Compound; Space group; System; Theory; Remark; Result; observed
Co8ZnInAl6; Fmmm; -; MACE-MPA-0 (machine-learned potential); -; K_0 176 GPa; -
SnGa; P-6m2; -; MS-PBEl; -; ΔH_f 0.06 eV per atom; -
AlGaIn5N7; R3m; uniaxial strain ∥ [0001]: -0.5%; PBEsol; -; m_e* 0.11 m_0; -
Al2Zn2Ti2Hf; C2/m; +2.25% isotropic strain within the (001) plane; PBEsol; -; volume 16.4 Å³ per atom; -
Ag2SbGaTe4; Aem2; -; AM05; doubtful: it includes the strain energy of another functional's geometry; energy relative to the Fmm2 ordering 27.75 meV per atom; -
C28H24N2O4S4; P-1; -; rVV10; doubtful: the cell isn't fully relaxed; ΔH_f -0.20 eV per atom; -
Al4SnGeTe2; I-4; +1.2% uniaxial strain along [110]; r2SCAN+D3(BJ); -; theoretical bandgap energy 1.19 eV; -
Ru3NiPt2; R3m; same cell size and shape as Pt2NiAl3; r²SCAN; -; "average nearest-neighbor distance 2.448 Å; average distance from the Ru site to its first coordination shell 2.739 Å"; -
NaN3; R-3m; -; GW (G₀W₀@HSE06); -; theoretical bandgap energy 7.85 eV; -
ST12 silicon; -; -; Tersoff (force field); -; volume 19.1 Å³ per atom; Si (Fd-3m): volume = 20.02 Å³/atom (diffraction)
InCu2Co3; C2/m; -; PBEsol; -; volume 12.3 Å³ per atom; -
Ca2AgBiTe4; P2/m; -; PBEsol; -; "speed of sound (shear waves, polycrystal) 1.833 km s⁻¹; Debye temperature (elastic) 196.1 K"; -
Al4GaIr5; P4/mmm; same cell size and shape as Co5GaAl4; PET-OMat-S (machine-learned potential); -; K_0 480 GPa; -
Mg4SSe3; Amm2; +1.2% biaxial strain in the (001) plane; r²SCAN; -; volume 25.4 Å³ per atom; -
Zn7CuO8; P4/mmm; +1% biaxial strain in the (110) plane; PBEsol; -; "D(E) averaged from about 0.4 eV below to about 0.4 eV above E_F 0.135 states/eV per atom; spin polarization P close to the Fermi level -11.93 %; largest local spin magnetic moment μ_spin 0.270 μB; E_strain 1.706 meV per atom; mean in-plane stress (negative in compression) 2.806 GPa"; -
Hg3TeSe2; Cmc21; uniaxial strain ∥ [001]: -3%; r²SCAN; -; "unit-cell parameter a 13.53 Å; lattice constant b 7.796 Å; c lattice constant 7.107 Å; calculated density 7.864 g cm⁻³; average nearest-neighbor distance 2.704 Å; minimum first-shell distance around Se 2.680 Å"; -